DFT-PBE predicts that rock-salt PbTe [#225] has a ν_VRH of 0.242, an isotropic aggregate V_P of 3.003 km/s, a transverse acoustic velocity v_T in polycrystalline form of 1.752 km/s and a θ_D from the mean sound velocity of 176.2 K. In experiments on it, the Poisson's ratio is 0.256 (isotropic average of measured elastic constants), the longitudinal speed of sound is 2900 m/s, or 2.9 km/s (NaCl type), the transverse speed of sound is 1600 m/s (NaCl type) and the Debye temperature is 128 K.
DFT-r2SCAN predicts that L12 ScPt3 [#221] has a ν_VRH of 0.301, an isotropic aggregate V_P of 4.621 km/s, a transverse acoustic velocity v_T in polycrystalline form of 2.465 km/s and a θ_D from the mean sound velocity of 326.7 K.
DFT-r2SCAN gives cubic LaPb3 intermetallic [#221] a ν_VRH of 0.322, an isotropic aggregate V_P of 2.765 km/s, a transverse acoustic velocity v_T in polycrystalline form of 1.416 km/s and a θ_D from the mean sound velocity of 151.7 K.
DFT-r2SCAN gives rock-salt GaN [Fm-3m] a ν_VRH of 0.225, an isotropic aggregate V_P of 7.848 km/s, a transverse acoustic velocity v_T in polycrystalline form of 4.675 km/s and a θ_D from the mean sound velocity of 729.7 K. In the lab, GaN (P63mc) shows a Poisson's ratio of 0.23 (biaxial strain, survey of literature data, x-ray lattice strain), a longitudinal speed of sound of 7.799 km/s (single crystal, average of measured single-crystal elastic constants) and a transverse speed of sound of 4.44 km/s (from the single-crystal elastic constants). In the lab, GaN (wurtzite, P63mc) shows a Debye temperature of 600 K.
DFT-r2SCAN predicts that Sc3InN4 [Pm-3m] has a ν_VRH of 0.216, an isotropic aggregate V_P of 8.601 km/s, a transverse acoustic velocity v_T in polycrystalline form of 5.175 km/s and a θ_D from the mean sound velocity of 748.3 K.
DFT-PBE predicts that ScN [F-43m] (on the lattice of InN) has a ν_VRH of 0.281, an isotropic aggregate V_P of 7.157 km/s, a transverse acoustic velocity v_T in polycrystalline form of 3.952 km/s and a θ_D from the mean sound velocity of 518.8 K. As measured, unstrained ScN (Fm-3m) has a Debye temperature of 721 K.
AM05 predicts that cubic GaP has a ν_VRH of 0.235, a Vickers hardness predicted by an empirical model of 7.992 GPa, an isotropic aggregate V_P of 6.082 km/s, a transverse acoustic velocity v_T in polycrystalline form of 3.581 km/s and a θ_D from the mean sound velocity of 433.4 K. In the lab, GaP (F-43m) shows a Poisson's ratio of 0.305 (298 K), a Vickers hardness of 9.4 GPa (50 g load), a longitudinal speed of sound of 6.32 km/s (298 K), a transverse speed of sound of 3.75 km/s and a Debye temperature of 445 K (zincblende).
r2SCAN+D4 predicts that B3 BeSe has a ν_VRH of 0.216, an isotropic aggregate V_P of 6.075 km/s, a transverse acoustic velocity v_T in polycrystalline form of 3.655 km/s and a θ_D from the mean sound velocity of 467.4 K.
DFT-r2SCAN predicts that gahnite (ZnAl2O4) has a ν_VRH of 0.280, an isotropic aggregate V_P of 8.817 km/s, a transverse acoustic velocity v_T in polycrystalline form of 4.874 km/s and a θ_D from the mean sound velocity of 765.7 K.
DFT-PBEsol gives cubic FeRhAl2 intermetallic [#225] a ν_VRH of 0.259, an isotropic aggregate V_P of 7.066 km/s, a transverse acoustic velocity v_T in polycrystalline form of 4.031 km/s and a θ_D from the mean sound velocity of 575.5 K.
DFT (LDA) gives diamond cubic Si a ν_VRH of 0.224, a Vickers hardness predicted by an empirical model of 9.891 GPa, an isotropic aggregate V_P of 8.788 km/s, a transverse acoustic velocity v_T in polycrystalline form of 5.242 km/s and a θ_D from the mean sound velocity of 641.1 K. As measured, it has a Poisson's ratio of 0.279, a Knoop hardness of 1150 kgf/mm² (cubic, 298 K), a longitudinal speed of sound of 8.98 km/s (cubic, 0 K), a transverse speed of sound of 5845 m/s, or 5.845 km/s (diamond, 298 K) and a Debye temperature of 645 K (cubic, single crystal).
DFT-PBEsol predicts that cubic barium strontium hafnium oxide (BaSrHf2O6) [#225] has a ν_VRH of 0.245, an isotropic aggregate V_P of 6.232 km/s, a transverse acoustic velocity v_T in polycrystalline form of 3.620 km/s and a θ_D from the mean sound velocity of 494.9 K.